Computed values

formula  space group  system  functional  remark  result  measured
HfSTe  -  neutral S vacancy in a sheet, 36-atom cell, from the pure elements  RPBE  doubtful: it includes the strain energy of another functional's geometry  E_form 4.15 eV  -
AlAsGaSb(11-20) surface  P3m1  8.4-Å-thick slab  SevenNet-l3i5 (machine-learned potential)  -  surface energy 0.44 J/m2  -
Al5Ni2(11-20) surface  R-3m  7.0-Å-thick slab  EAM (force field)  -  surface energy 1.35 J/m2  -
α-GaLiO2(11-20) surface  -  5.8-Å-thick slab  HSE06@PBE  -  electron affinity χ 3.14 eV  -
Cs2Zn2B2As3PO16  P1  -  PBE  -  average electron effective mass 0.59 m0  -
CdPd5Se  P4/mmm  neutral V_Pd (12-fold site), 28-atom host supercell, chemical potentials taken from the elemental phases  PET-OMat-S (machine-learned potential)  -  E_form 1.13 eV  -
Pt3NiS4  Pmmm  (110) surface, 9.0 Å film  SevenNet-0 (machine-learned potential)  -  surface energy 0.45 J/m2  -
hcp Ti(11-20) surface  -  7.2-Å-thick slab  PBEsol  -  average distance from each atom to its closest neighbor 2.715 Å; distance between the top and bottom atomic planes of the slab 5.569 Å; min. internuclear distance 2.696 Å  -
Si4TiZr(110) surface  F222  6.4-Å-thick slab  PBEsol  -  vacuum work function 4.04 eV  -
delafossite CuInO2  R-3m  neutral Cu_In, 28-atom simulation cell  r2SCAN  -  mean outward displacement of first-shell atoms from the defect site -0.083 Å; maximum atomic displacement in the host lattice 0.097 Å  -
AlCuNi  P3m1  -  PBEsol  -  unit-cell parameter a 2.651 Å; c lattice constant 5.969 Å; crystallographic density Dx 6.820 g/cc; average distance from each atom to its closest neighbor 2.463 Å; min. internuclear distance 2.436 Å  -
HfZr(11-20) surface  P-6m2  12.9-Å-thick slab  PBE  -  vacuum work function 3.11 eV  -
C4GeSi3Sn2  Cm  -  PBEsol  -  DOS within ~0.4 eV of EF 0.111 states/eV per atom  -
Si4TaTi(110) surface  F222  4.2-Å-thick slab  PBE  -  vacuum work function 4.08 eV  -
rock-salt PbTe  -  -  GFN1-xTB (tight binding)  -  volume per atom 30.1 A^3/atom  volume = 33.73 Å³/atom (diffraction)
TeZn(10-10) surface  P6_3mc  11.1-Å-thick slab  PBEsol  -  average distance from each atom to its closest neighbor 2.572 Å; distance between the top and bottom atomic planes of the slab 10.38 Å; min. internuclear distance 2.476 Å  -
periclase (MgO)  -  (110) surface plane, 4.5-Å-thick slab  PBE+D3(BJ)  -  valence band maximum below the vacuum level 4.45 eV  MgO (Fm-3m): ionisation energy = 6.7 eV (MIES)
D019 AlMg3  -  -  PET-MAD-S 1.6 (machine-learned potential)  -  E_form -0.01 eV/atom  -
HgSeTeZn  P3m1  -  HSE03  -  calculated min. direct gap 0.433 eV  -
1T-S2V  P-3m1  -  r2SCAN+D3(BJ)  -  DOS within ~0.4 eV of EF 0.606 states/eV per atom  -
MgS2(11-20) surface  R-3m  21.9-Å-thick slab  HSE06  -  calculated min. direct gap 2.259 eV  -
CrCuS2(11-20) surface  R3m  5.2-Å-thick slab  r2SCAN  -  vacuum work function 5.30 eV  -
fluorite-type CoSi2  -  neutral Co_Si, 24-atom simulation cell  PBEsol  -  mean outward displacement of first-shell atoms from the defect site -0.016 Å; maximum atomic displacement in the host lattice 0.016 Å  -
InLaSr2  Fm-3m  -  RPBE  doubtful: the cell and its end members may not have kept one structure  energy relative to the composition-weighted average of Sr3In and La3In in their Fm-3m forms 165.6 meV atom⁻¹  -